| compound | space group | method | mean atomic volume [A^3/atom] | experimental value |
|---|---|---|---|---|
| triclinic BaPd(IO3)4 | P1 | HSE06 | 18 | volume = 16.60 Å³/atom (293 K, diffraction) |
| AgInTe2 | I-42d | SCAN | 33 | volume = 33.02 Å³/atom (diffraction) |
| L12 NbRh3 | - | revTPSS | 14 | volume = 14.43 Å³/atom (diffraction) |
| kalininite (zinc thiochromite) | - | vdW-DF3-opt2 | 18 | volume = 17.72 Å³/atom (diffraction) |
| defect chalcopyrite ZnGa2Se4 | I-4 | r2SCANh | 24 | - |
| Rb4Ge(P2S6)2 | C2/c | LAK | 28 | volume = 27.35 Å³/atom (293 K, diffraction) |
| Cs2Sb | Pnma | MS2 | 49 | volume = 46.27 Å³/atom (diffraction) |
| fluorite-type strontium dichloride | - | r²SCAN | 29 | volume = 28.23 Å³/atom (diffraction) |
| T′-phase neodymium copper oxide | - | AM05 | 13 | volume = 13.53 Å³/atom (diffraction) |
| cubic Cr23C6 | Fm-3m | BEEF-vdW | 10 | volume = 10.41 Å³/atom (diffraction) |
| body-centered cubic elemental sodium | - | BEEF-vdW | 37 | volume = 39.49 Å³/atom (293 K, diffraction) |
| marcasite-type iron diselenide | - | PBE | 17 | volume = 16.61 Å³/atom (diffraction) |
| HoRh2 | Fd-3m | LDA | 17 | volume = 17.06 Å³/atom (diffraction) |
| Ga2Sn2S5 | Pna21 | r2SCAN0 | 24 | volume = 23.33 Å³/atom (diffraction) |
| monoclinic dibarium titanate | - | vdW-DF2 | 19 | volume = 17.61 Å³/atom (diffraction) |
| inverse spinel magnesium ferrite | Imma | optB86b-vdW | 10 | MgFe2O4 (P4122): volume = 9.98 Å³/atom (diffraction) |